First-principles data

LAK predicts that ZnInGaTe4 [C2] ((001) in-plane biaxial strain of -1.5%) has a mean electron mass of 0.24 electron masses.

DFT-PBEsol predicts that RbLaAu4O8 [I-4] ((001) in-plane biaxial strain of -1.2%) (remark: doubtful: the k-points may have missed a band edge, or a crossing of bands) has a mean electron mass of 1.22 electron masses.

GLLB-SC predicts that InGa2N3 [P3m1] has a mean electron mass of 0.13 electron masses.

PBEsol+D3 predicts that rock-salt silver chloride has a mean electron mass of 0.25 electron masses. Experiment gives it an electron mass of 0.302 m_e.

DFT-r2SCAN predicts that K3VO4 [I-42m] (remark: doubtful) has a mean electron mass of 0.90 electron masses.

DFT-PBEsol predicts that cubic double perovskite Ba2BiTaO6 (-0.75% uniaxial strain parallel to [001]) has a mean electron mass of 0.67 electron masses.

PBE+D3 predicts that In2SeS [Pmn21] ((001) in-plane biaxial strain of +0.8%) has a mean electron mass of 0.33 electron masses.

DFT-PBE gives indium arsenate [P3121] a mean electron mass of 0.39 electron masses.

DFT-PBEsol predicts that CdZnS2 [Pm] (+1.5% biaxial strain in the (001) plane) has a mean electron mass of 0.13 electron masses.

DFT-PBEsol gives tantalum pentoxide [Pmmn] (-1% uniaxial strain parallel to [001]) a mean electron mass of 0.40 electron masses.

DFT-PBE gives Hf3SiGe2O12 [P2] a mean electron mass of 0.64 electron masses.

DFT-r2SCAN predicts that SrAl2HfO6 [R32] has a mean electron mass of 0.73 electron masses.

mBJ predicts that InB3N4 [Imm2] (pressure: 3 GPa) has a mean electron mass of 0.51 electron masses.

DFT-r2SCAN predicts that Ca2ZrSnO6 [P4/mmm] has a mean electron mass of 0.38 electron masses.

DFT-PBEsol predicts that Cs2SiSe3 [C2/m] has a mean electron mass of 1.20 electron masses.

DFT-PBEsol predicts that ZrHf3O8 [Immm] has a mean electron mass of 0.82 electron masses.

DFT-PBEsol gives K2PdC2 [P-3m1] a mean electron mass of 0.37 electron masses.

DFT-PBEsol gives Cs2Pb2F3Br3 [Pmm2] (remark: doubtful) a mean electron mass of 0.60 electron masses.

rev-vdW-DF2 predicts that HgPNI2 [Amm2] (at 4 GPa) (remark: doubtful: the k-points may have missed a band edge, or a crossing of bands) has a mean electron mass of 0.68 electron masses.

DFT-PBEsol gives ZrSi2O6 [C222] (+1.2% biaxial strain in the (001) plane) a mean electron mass of 0.63 electron masses.

DFT (LDA) gives KYSn2O6 [Amm2] a mean electron mass of 0.23 electron masses.

MS2 gives Y2Sc2GaN5 [R3m] ((0001) in-plane biaxial strain of -3%) a mean electron mass of 0.28 electron masses.

DFT (LDA) predicts that YTaO4 [P-4m2] (remark: doubtful) has a mean electron mass of 0.63 electron masses.

DFT-PBEsol gives Cd3ZnSSe3 [Cm] ((001)-plane biaxial strain: +3%, cell clamped out of plane) a mean electron mass of 0.06 electron masses.

DFT (LDA) predicts that W4S5Se3 [P3m1] ((0001)-plane biaxial strain: -3%, cell clamped out of plane) has a mean electron mass of 0.47 electron masses.

DFT-PBEsol predicts that B4N3P [P-6m2] has a mean electron mass of 0.07 electron masses.

revPBE+D3 gives t-selenium (-2.25% uniaxial strain parallel to [11-20]) a mean electron mass of 0.12 electron masses.

DFT-r2SCAN gives a sheet of Ga3Se2S (remark: doubtful) a mean electron mass of 0.21 electron masses.

DFT-PBE gives alpha-sodium aluminate (-0.5% uniaxial strain parallel to [1-100]) a mean electron mass of 0.39 electron masses.

PBE+D3(BJ) predicts that InGa3S4 [P3m1] has a mean electron mass of 0.18 electron masses.

MS2 gives YScAlN3 [C2/m] a mean electron mass of 0.24 electron masses.

DFT-PBE gives Pb2TiZrO6 [Pmm2] (remark: doubtful) a mean electron mass of 1.01 electron masses.